DFT results

| compound | space group | case | functional | remark | result | measured |
|---|---|---|---|---|---|---|
| diamond (C) | - | (110) biaxial strain, ε = -2.4% | GGA-PBEsol | without LO-TO splitting | highest optical phonon frequency at Γ 1400 1/cm | unstrained C (diamond, Fd-3m): highest zone-centre phonon 1332 cm⁻¹ (single crystal, Raman) |
| SrCaPb2TeSe3 | Pm | - | LDA | - | electron effective mass m* 0.20 m_0 | - |
| MgAu2F8 | C2/m | (001) biaxial strain, ε = -1.5% | PBE0 | - | calculated minimum direct band gap 4.563 eV | - |
| Ba2SiO4 | Fddd | - | GGA-PBEsol | - | min. optical phonon freq. at Γ (imag. as negative) 35.38 1/cm; average ε∞ 3.387; static refractive index n(0) averaged over directions 1.840 | Ba2SiO4 (Pnma): refractive index 1.83 (at 589 nm, greatest principal value, immersion) |
| Nb3Ge5As | C2 | - | LDA | - | DOS within ~0.2 eV of EF 0.350 states/eV per atom | - |
| Sc2AlGaN4 | C2/m | - | HSE | - | aggregate shear-wave velocity VS 5.302 km s⁻¹; ΘD (elastic) 812.7 K | - |
| Sc3NiIn2 | P4/mmm | - | GGA-PBEsol | - | ΔHf -0.5 eV atom⁻¹ | - |
| FeNi2Cu | P4/mmm | with the lattice vectors of FePd2Cu | r²SCAN | - | DOS within ~0.2 eV of EF 0.636 states/eV per atom; mean Fermi velocity ⟨vF⟩ 4.313 10⁵ m/s; spin polarization ratio near the Fermi energy -48.25 %; maximum local spin moment 3.291 μ_B | - |
| Ba4BiSb3O10 | P1 | - | GGA-PBEsol | - | calculated VBM–CBM gap 1.9 eV | - |
| Mg2ZnCd3Se3Te3 | Cm | - | HSE | - | hole effective mass (harmonic mean over directions) 0.302 m_0; E_mix (ref. MgCdSeTe and ZnCdSeTe, both R3m) 0.370 meV per atom | - |
| In2AlBP4 | Amm2 | - | GGA-PBEsol | - | min. optical phonon freq. at Γ (imag. as negative) 53.01 1/cm; lattice thermal conductivity at 300 K, averaged over x, y and z 13.65 W m-1 K-1; average lattice thermal conductivity of the isotopically pure crystal at 300 K 13.71 W m-1 K-1 | - |
| wurtzite MgSe | P63mc | - | r²SCAN | - | lattice thermal conductivity at 300 K, averaged over x, y and z 25.39 W m-1 K-1; κ_lat ⊥ c at 300 K 24.22 W m-1 K-1; c-axis κ_lat at 300 K 27.72 W m-1 K-1; average lattice thermal conductivity of the isotopically pure crystal at 300 K 28.10 W m-1 K-1 | - |